Computed values

A (100) slab of Ce2SiGe [Pmn2_1] (thickness t = 3.9 Å) was studied in DFT (LDA), where its magnetic moment equals 0.50 μB/atom.

Fe2PtNi9 [Cmmm] was studied in DFT (PBE), where its magnetic moment equals 0.95 μB/atom.

Within DFT (PBE), the (001) surface of B20 MnSi [P213] (4.5 Å film) is found to have a magnetic moment of 1.13 μB/atom.

Ce2BiO2 [I4/mmm] was studied in DFT (PBEsol), where its magnetic moment equals 0.21 μB/atom.

A (111) film of NiSi2 (about 12 Å thick, with Ti for the outermost Si) was studied in revPBE, where its magnetic moment equals 0.04 μB/atom.

Within r²SCAN+rVV10, a sheet of 1T-chromium ditelluride [P-3m1] (4 layers thick) is found to have a magnetic moment of 0.87 μB/atom.

Within DFT (PBE), a (010) slab of NbMnP [Pnma] (thickness t = 7.2 Å) is found to have a magnetic moment of 0.41 μB/atom.

Within DFT (PBE), Co2Pd2N [P4/mmm] is found to have a magnetic moment of 0.75 μB/atom.

Within DFT (PBE), Fe3Ni2 [R-3m] is found to have a magnetic moment of 1.83 μB/atom. Experiment gives Fe0.6Ni0.4 (alloy, Fm-3m) a saturation moment per atom of 1.8 μB (experimental value quoted from Swartzendruber et al.).

Within DFT (PBEsol), L12 Ni3Fe [Pm-3m] is found to have a magnetic moment of 1.20 μB/atom. Measurements on it find a saturation moment per atom of 1.2 μB (Cu3Au type, ordered, approximate).

Li4MnFe3As4O16 [Pm] was studied in hybrid DFT (HSE06) (remark: not the ground state), where its magnetic moment equals 0.61 μB/atom.

HfTa2TiO8 [Cmm2] was studied in DFT (r2SCAN), where its magnetic moment equals 0.17 μB/atom.

Within DFT (PBEsol), a (110) slab of bcc iron [Im-3m] (thickness t = 7.9 Å) is found to have a magnetic moment of 2.31 μB/atom.

EuAl2Ga2 [I4/mmm] was studied in DFT (r2SCAN), where its magnetic moment equals 1.41 μB/atom. Experimentally, it has a saturation moment per atom of 1.4 μB (tetragonal ordered BaAl4-type, Al on 4d and Ga on 4e, single crystal, 1.8 K, magnetisation isotherms up to 7 T).

Fe2CoMn [P4/mmm] was studied in AM05, where its magnetic moment equals 1.86 μB/atom.

CoCu4 [C2/m] was studied in DFT (PBEsol), where its magnetic moment equals 0.28 μB/atom.

Within DFT (PBEsol), a (010) film of IrPt (about 8 Å thick, with cobalt in place of the outermost iridium) is found to have a magnetic moment of 0.62 μB/atom.

A (111) slab of L12 Pd3Fe (thickness t = 8.8 Å) was studied in DFT (PBE), where its magnetic moment equals 1.04 μB/atom.

Within DFT (PBE), the (101) surface of CuAl2-type CrSb2 [I4/mcm] (8.6 Å film) is found to have a magnetic moment of 0.79 μB/atom.

A (110) slab of PtPdNi2 [Pmmm] (thickness t = 6.5 Å) was studied in DFT (r2SCAN), where its magnetic moment equals 0.72 μB/atom.

Within DFT (PBEsol), the (010) surface of Nb2WVO8 [Cmm2] (3.4 Å film) (remark: not the ground state) is found to have a magnetic moment of 0.16 μB/atom.

Within RPBE, a (10-10) film of MnPdGe (thickness t ≈ 10 Å) is found to have a magnetic moment of 1.19 μB/atom.

A sheet of MgFeClBr3 was studied in DFT (PBEsol), where its magnetic moment equals 0.67 μB/atom.

A (101) slab of BaCr2As2 [I4/mmm] (thickness t = 11.5 Å) was studied in DFT (PBE) (remark: not the ground state), where its magnetic moment equals 1.07 μB/atom.

The (100) surface of VMnP [P4/nmm] (6.9 Å film) was studied in DFT (PBE) (remark: doubtful), where its magnetic moment equals 0.50 μB/atom.

Within vdW-DF-cx, a (100) film of VO2 (about 11 Å thick) is found to have a magnetic moment of 0.34 μB/atom.

IrNi2Au [Pmmm] was studied in DFT (PBE) (remark: doubtful), where its magnetic moment equals 0.23 μB/atom.

Ru3HgC [R-3m] was studied in DFT (PBE), where its magnetic moment equals 0.05 μB/atom.

Within vdW-DF2, a (111) film of Mo (about 8 Å thick, with Fe for the outermost Mo) is found to have a magnetic moment of 0.48 μB/atom.

A (110) film of CoFe (about 10 Å thick, with aluminum in place of the outermost iron) was studied in DFT (PBE), where its magnetic moment equals 1.43 μB/atom.

Within DFT (LDA), the (010) surface of MnNiP [Pnma] (6.9 Å film) is found to have a magnetic moment of 0.96 μB/atom.

Within HSEsol, TiBiRu2O6 [R3] is found to have a magnetic moment of 0.10 μB/atom.